Computed values

rhombohedral K<sub>3</sub>ScCl<sub>6</sub> [R-3, #148], +2.4% [0001] uniaxial strain, lateral dimensions fixed / HSE12 (remark: without LO-TO splitting) / highest optical phonon frequency at Γ 281 cm-1
trigonal TiSnPtS<sub>6</sub> [P3m1, #156], [1-100], [11-20] shear strain component = +3.6% / PET-MAD-S 1.6+D3(BJ) (machine-learned potential) (remark: without LO-TO splitting) / highest optical phonon frequency at Γ 384 cm-1
monoclinic Cu<sub>2</sub>HgSiS<sub>4</sub> [Pc, #7], [001], [010] shear strain component = +3% / HSE06 (remark: without LO-TO splitting) / highest optical phonon frequency at Γ 526 cm-1
L12 ZnPt<sub>3</sub> [Pm-3m, #221], using the CoPt<sub>3</sub> cell parameters / SevenNet-0 (machine-learned potential) (remark: without LO-TO splitting) / highest optical phonon frequency at Γ 181 cm-1
triclinic H<sub>3</sub>BOF<sub>4</sub> [P-1, #2], pressure: 1.5 GPa / HSE06+D3(BJ) (remark: without LO-TO splitting) / highest optical phonon frequency at Γ 3316 cm-1
rhombohedral HIrSSe [R3m, #160] / MACE-MPA-0 (machine-learned potential) (remark: without LO-TO splitting) / highest optical phonon frequency at Γ 2180 cm-1
HfTiNi2W2 [Imm2] / PBEsol (remark: without LO-TO splitting) / highest optical phonon frequency at Γ 310 cm-1
tetragonal Zn<sub>2</sub>GeSiAs<sub>4</sub> [I-4, #82] / PET-OMAD-S+D3(BJ) (machine-learned potential) (remark: without LO-TO splitting) / highest optical phonon frequency at Γ 392 cm-1
rhombohedral BaB<sub>2</sub>GeO<sub>6</sub> [R-3, #148], +1.5% [0001] uniaxial strain, lateral dimensions fixed / r2SCAN+D3(BJ) (remark: without LO-TO splitting) / highest optical phonon frequency at Γ 1238 cm-1
monoclinic BaSrMo<sub>2</sub>O<sub>8</sub> [Pm, #6], -0.8% (100) biaxial strain / r2SCAN (remark: without LO-TO splitting) / highest optical phonon frequency at Γ 925 cm-1; vs experiment: unstrained BaSrMo2O8 (alloy, I41/a): highest zone-centre phonon 892 cm⁻¹ (FT-Raman)
hexagonal Pd<sub>2</sub>Cu<sub>3</sub>In<sub>3</sub> [P-62m, #189] / PET-OMat-S (machine-learned potential) (remark: doubtful: it relaxed to a cell whose proportions differ from the given one's by over 8%; without LO-TO splitting) / highest optical phonon frequency at Γ 187 cm-1
rhombohedral Sc<sub>3</sub>S<sub>2</sub> [R-3m, #166] / HSE12 (remark: without LO-TO splitting) / highest optical phonon frequency at Γ 342 cm-1
rhombohedral GaSbAs<sub>2</sub> [R-3m, #166] / HSE06 (remark: without LO-TO splitting) / highest optical phonon frequency at Γ 181 cm-1
cubic CaLaAuGa [F-43m, #216] / HSEsol (remark: without LO-TO splitting) / highest optical phonon frequency at Γ 178 cm-1
monoclinic ZrTiTe<sub>4</sub> [P2/m, #10], +2.4% (100) biaxial strain / rVV10 (remark: without LO-TO splitting) / highest optical phonon frequency at Γ 218 cm-1
rhombohedral Sn<sub>3</sub>Si<sub>4</sub>C<sub>3</sub> [R3m, #160], +2% (0001) biaxial strain / PBEsol (remark: without LO-TO splitting) / highest optical phonon frequency at Γ 838 cm-1